WICl2 (C2) by r2SCAN+U+rVV10 => atomic volume 27.1 Å3/atom
Ta<sub>6</sub>Fe<sub>2</sub>Ni (I4/mcm) by r2SCAN => atomic volume 15.5 Å3/atom
YCu<sub>2</sub> (Imma) by PBE => atomic volume 18.1 Å3/atom; vs expt.: volume = 18.07 Å³/atom (diffraction)
CaMoTeO<sub>6</sub> (P-42<sub>1</sub>m) by r2SCAN+U => atomic volume 14.4 Å3/atom
NaHfF<sub>5</sub> (Fmm2) by HSE06 => atomic volume 14.9 Å3/atom
Eu<sub>3</sub>Cu<sub>2</sub>Zn<sub>2</sub>P<sub>4</sub> (P-3m1) by r2SCAN => atomic volume 19.5 Å3/atom; vs expt.: volume = 20.62 Å³/atom (diffraction)
K<sub>2</sub>(BF<sub>4</sub>)F (P-42<sub>1</sub>m) by r2SCAN => atomic volume 17.8 Å3/atom
Sr<sub>2</sub>ZnAs<sub>2</sub> (Ibam) by r2SCAN => atomic volume 26.9 Å3/atom
PbBi<sub>4</sub>Te<sub>4</sub>S<sub>3</sub> (P-3m1) by optB86b-vdW => atomic volume 30.7 Å3/atom
KZrAsS (R3m) by HSE06 => atomic volume 24.7 Å3/atom
GdRh<sub>3</sub>Si<sub>2</sub> (P6/mmm) by r2SCAN => atomic volume 16.0 Å3/atom
CeIrPtB<sub>2</sub> (Fdd2) by PBE => atomic volume 15.3 Å3/atom
MnO (P63/mmc) by r2SCAN => atomic volume 10.8 Å3/atom; vs expt.: MnO (Fm-3m): volume = 10.97 Å³/atom (diffraction)
LaCuSiS<sub>4</sub> (I-4) by r2SCAN => atomic volume 21.6 Å3/atom
W2Ni6Be3 (I4/mmm) by r2SCAN => atomic volume 10.4 Å3/atom
La2CoMnO6 (P21/c) by PBE => atomic volume 11.9 Å3/atom
EuPt<sub>2</sub>In (Cmc2<sub>1</sub>) by PBE => atomic volume 21.4 Å3/atom
lithium disilicate (Aea2) by r2SCAN => atomic volume 11.0 Å3/atom; vs expt.: Li2Si2O5 (Ccc2): volume = 11.23 Å³/atom (293 K, diffraction)
Sr<sub>3</sub>Al<sub>2</sub>As<sub>3</sub>P (C2) by r2SCAN+rVV10 => atomic volume 26.1 Å3/atom
EuLuAl2O6 (Pmc21) by r2SCAN => atomic volume 10.2 Å3/atom
HoVB<sub>4</sub> (P6/mmm) by PBE => atomic volume 9.6 Å3/atom
Na<sub>2</sub>ZnCo<sub>2</sub>O<sub>5</sub> (Cm) by r2SCAN => atomic volume 9.4 Å3/atom
K<sub>3</sub>AlV<sub>2</sub>O<sub>8</sub> (P-3m1) by r2SCAN => atomic volume 14.0 Å3/atom
CuGaSiSe<sub>4</sub> (I-4) by r2SCAN+rVV10 => atomic volume 22.3 Å3/atom